Calculated properties

According to PBE0, lanthanum stannate (Fd3̄m, #227) (uniaxially strained by -3% along [001], zero transverse strain) has a calculated lowest direct bandgap of 5.314 eV. Experimentally, unstrained La2Sn2O7 (pyrochlore, Fd-3m) has a band gap of 4.3 eV. At the PET-OMat-S (machine-learned potential) level, Ti₅Cd₃ (Cmmm, #65) shows an E_form of 0.05 eV per atom. According to OFR2, iron sesquioxide (Ia3̄, #206) has an E_form of -1.24 eV per atom. In the lab, Fe2O3 (trigonal, R-3c) shows a formation enthalpy of -822.2 kJ/mol (293 K). At the GGA-PBEsol level, InGaN₂ (P3̄m1, #164) shows a V/N of 13.1 Å^3/atom. At the GGA-PBEsol level, NaLiZnTe₂ (P3m1, #156) (+3% isotropic strain within the (0001) plane) shows a me* of 0.10 m₀. According to DFT-LDA, Ta₂Mn₃Al (P4/mmm, #123) has a total magnetic moment per atom of 0.26 Bohr magnetons per atom. At the HISS+SOC level, Ta4Mo2C3 (P3m1) shows a V/N of 13.1 Å^3/atom. According to r2SCAN meta-GGA, Ni4AuIn (C2/m) (at 5 GPa) has a distance from gold to the furthest atom in its first coordination sphere of 2.720 angstrom and a ΔV/V0 of -2.598 %. At the r2SCAN meta-GGA level, Rh₃Pt₂Ni (P3m1, #156) (remark: not the ground state) shows a density of states N(E) averaged over approximately EF ± 0.2 eV of 1.216 states/eV per atom, a spin polarization near EF of -4.09 % and a highest spin moment of any atom of 1.100 μ_B. At the MACE-MPA-0 (machine-learned potential) level, α-niobium(IV) oxide (I4₁/a, #88) (-1% isotropic strain within the (001) plane) shows a V/N of 12.1 Å^3/atom. When unstrained NbO2 (I41/a) is measured, the volume is 11.68 Å³/atom (diffraction). According to revTPSS, Nb2MnIn (P4/mmm) (-1% biaxial strain in the (001) plane) has a calculated energy gap of 0.00 eV. At the GGA-PBEsol level, RuIr₃Ni₄Ge₄ (P3m1, #156) (lattice fixed to that of RuCo₃Ni₄Ge₄) shows a density of states N(E) averaged over approximately EF ± 0.4 eV of 0.624 states/eV per atom. At the GGA-PBEsol level, Nb₃AlN₂ (P6₃/mmc, #194) shows a density of states N(E) averaged over approximately EF ± 0.4 eV of 0.555 states/eV per atom, a shear modulus (VRH average) of 100.6 GPa, a Young's modulus (Voigt–Reuss–Hill average) of 262.1 GPa, a stiffness matrix element C11 of 326.8 GPa, a stiffness matrix element C12 of 177.2 GPa and a stiffness matrix element C13 of 156.9 GPa. At the PET-OMat-S (machine-learned potential) level, CrTa₄NbB₆ (P2/m, #10) (lattice fixed to that of CrTa₄NbC₆) shows an incompressibility of 325 GPa. At the PBEsol+DMFT level, MgMnFe2N (P4/mmm) shows a largest long-lived d-shell local moment in the paramagnetic state of 2.016 μ_B and a largest equal-time local magnetic moment of any d shell of 2.644 μ_B. According to GGA-PBEsol, Sr₂MgGa₂As₄ (C2/m, #12) has a calculated energy gap of 0.00 eV. According to GGA-PBEsol, Ga₃B₂SbN₃As₃ (P31m, #157) (at a pressure of 4.5 GPa) has a density of states N(E) averaged over approximately EF ± 0.4 eV of 0.197 states/eV per atom. According to r²SCAN+SOC, TaNb₆WC₄ (P3m1, #156) (+0.5% isotropic strain within the (0001) plane) has a density of states N(E) averaged over approximately EF ± 0.4 eV of 0.380 states/eV per atom. According to r2SCAN meta-GGA, In₄Al₂PAs₅ (P3m1, #156) has a lattice parameter along the a axis of 4.180 angstrom, a unit-cell edge length c of 20.67 angstrom, a mass density of 4.878 g/cm³ and a mean nearest-neighbor separation of 2.524 angstrom. At the HSE06+BSE level, Ca4TeSF4 (Cmmm) shows a ground-state direct-exciton binding energy of 0.721 eV, a R at 589 nm of 15.51 % and a real part of the complex refractive index at 589 nm of 2.300. At the r2SCAN meta-GGA level, defect chalcopyrite CdAl2Se4 (I-4) (+1.6% biaxial strain in the (001) plane) shows a strain perpendicular to the (001) plane of -1.938 %. At the HSE06 hybrid DFT level, Ge₃In₂Te₆ (R3̄m, #166) (lattice fixed to that of Ge₃Bi₂Te₆) shows a calculated lowest direct bandgap of 0.796 eV. According to GGA-PBEsol, PuIr2Si2 (P4/nmm) (+0.75% uniaxial strain along [110]) (remark: not the ground state) has a V/N of 16.5 Å^3/atom. According to PET-OMat-S (machine-learned potential), Ni2AuZn (I4/mmm) has a stiffness matrix element C44 of 77.54 GPa, a VRH Poisson's ratio of 0.363, a polycrystalline longitudinal sound velocity of 4.269 km s⁻¹, a polycrystalline transverse sound velocity of 1.977 km s⁻¹ and a ΘD (elastic) of 280.3 K.